PbVO3 [Imma]
functional: r2SCAN+U
rigidity modulus: 21 GPa
Young's modulus E: 55 GPa

Ca4LiNaO2Sb2(001) surface [#115]
functional: r2SCAN+rVV10
IP: 2.11 eV

Zr7N6H2 [R-3m]
functional: isotropic Eliashberg theory in r2SCAN
superconducting transition temperature from isotropic Eliashberg theory: 0.0 K

CsF8Li2ScTl2 [#164]
functional: G0W0@r2SCAN (with r2SCAN's spin-orbit coupling added)
computed lowest direct G₀W₀ quasiparticle gap including SOC: 8.02 eV
computed minimum direct gap minus fundamental gap from G0W0 with spin-orbit coupling: 0.10 eV

Bi3S4Cl [P21/m]
functional: DFT-r2SCAN
D_calc: 4.97 g/cm3
energy relative to competing phases: 32 meV per atom
E_coh per atom: 3.00 eV/atom

Lu2Si2O7 [C2/m]
functional: DFT-r2SCAN
Debye velocity v_D: 3.69 km s⁻¹
highest acoustic velocity v_max over all propagation directions: 7.39 km s⁻¹
minimum sound velocity over all directions: 2.60 km s⁻¹
Z_ac (polycrystalline): 39.8 MRayl
Cahill minimum thermal conductivity κ_min at 300 K: 1.13 W/mK

GdNaNbO7Ta [#74]
functional: DFT-HSE06
computed energy gap: 2.81 eV

CsTlZnSiTe4 [C2/c], (001) surface
functional: DFT-r2SCAN
E_surf: 0.10 J/m2

Ba3Fe3O14Si2Ta [#150]
functional: r2SCAN+U
remark: the magnetic order is undecided
maximum local magnetic moment: 3.81 μB
magnetisation μ_0M: 0.17 T
energetic preference for ferromagnetism over the lowest-lying alternative ordering: -20 meV per magnetic atom

PrN [R3m]
functional: optB86b-vdW
cell volume per atom: 17.5 A^3/atom
measured: PrN (Fm-3m): volume 17.07 Å³/atom (diffraction)

Cu2La2O5 [#84], temperature: 300
functional: Boltzmann equation in PET-OMat, on a structure that the potential relaxed and DFT didn't
remark: without scattering by spins
κ_L along b at 300 K (BTE, MLIP): 4.08 W/mK
κ_L,c(300 K) from MLIP + phonon BTE: 4.56 W/mK

N4ScTi4 [#87], spin-orbit: if heavy
functional: phonons alone in r2SCAN, at 300 K
resistivity due to phonon scattering at 300 K, calculated with the r2SCAN functional and any correction for spin-orbit interaction: 24.17 μΩ·cm
electronic mean free path ℓ at T = 300 K from r²SCAN, with any spin–orbit coupling correction included: 7.9 nm